Calculated properties

[LDA] α-WC, uniaxial [1-100] strain of +1.2%: volume = 10.2 A^3/atom; vs measured: unstrained WC (P-6m2): volume = 10.32 Å³/atom (diffraction)
[optB88-vdW] Pt5Ag (P-62m): volume = 16.2 A^3/atom
[PET-OMAD-S (machine-learned potential)] Cd3SSeTe (Imm2): volume = 23.1 A^3/atom
[r²SCAN] Ag2HfWO6 (R3): volume = 13.6 A^3/atom